- AlB4N3As2 (space group Cm, monoclinic): r²SCAN+rVV10 hole mass (harmonic mean over directions) 0.473 m_e
- trigonal IrTe2: LDA (VWN) density of states within about 0.2 eV of the Fermi level 0.577 states/eV per atom, mean Fermi velocity 5.999 10⁵ m/s
- cobalt nickel silicide CoNi3Si2 (space group P21/m, monoclinic): DFT-PBE density of states within about 0.4 eV of the Fermi level 0.510 states/eV per atom
- HgBe3S2Se2 (space group Pmm2, orthorhombic): PET-MAD-S 1.6+D3(BJ) (machine-learned potential) (remark: without LO-TO splitting) top optical phonon 609 cm-1
- scandium indium nitride Sc2InN3 (space group P-3m1, trigonal): DFT-r2SCAN hole mass (harmonic mean over directions) 0.423 m_e
- elpasolite Rb2NaInF6: rSCAN (remark: doubtful) hole mass (harmonic mean over directions) 3.234 m_e
- In3GaSe3S, ultrathin sheet, +1.2% equibiaxial in-plane strain: DFT-PBE mean electron mass 0.18 m_e
- zinc aluminum oxide Zn2Al2O5 (space group P63/mmc, hexagonal): DFT-PBEsol volume 10.2 Å³/atom
- hafnium zirconium titanium oxide Hf2ZrTiO8 (space group P-4m2, tetragonal): DFT (LDA) theoretical band gap 2.24 eV
- Rb2Cs2PBr (space group R-3m, rhombohedral), lattice parameters set to Rb2Cs2PCl values: HSE03 (remark: doubtful: the step to a band edge, which was taken from another method's bands, may not hold here) theoretical band gap 0.39 eV
- intermetallic AuAgNi2In2 (space group P-6m2, hexagonal): PET-OMat-S (machine-learned potential) lowest optical phonon at the zone centre (negative if imaginary) -54.40 cm⁻¹
- indium scandium aluminum oxide In2ScAlO6 (space group P-6m2, hexagonal): MACE-MPA-0 (machine-learned potential) bulk modulus 159 GPa
- K2PtCl4 (space group P4/mmm): r²SCAN+rVV10 mean electron mass 0.84 m_e
- GeGa2Se2Te2 (space group I-4m2), on the lattice of GeSb2Se2Te2: DFT-PBE density of states within about 0.2 eV of the Fermi level 0.537 states/eV per atom
- rock-salt TaC: DFT-PBE density of states within about 0.2 eV of the Fermi level 0.320 states/eV per atom, mean Fermi velocity 9.473 10⁵ m/s, Drude plasma energy (mean over directions) 8.155 eV, resistivity times mean free path, ρλ (mean over directions) 7.072 10⁻¹⁶ Ω m²; vs experiment: plasma energy = 7.9 eV (fit to optical phase data)
- 2H-GaAgO2 (space group P63/mmc, hexagonal): DFT-r2SCAN (remark: without LO-TO splitting) top optical phonon 699 cm-1; vs experiment: GaAgO2 (3-layer polytype, R-3m): highest zone-centre phonon = 674 cm⁻¹ (powder, Raman)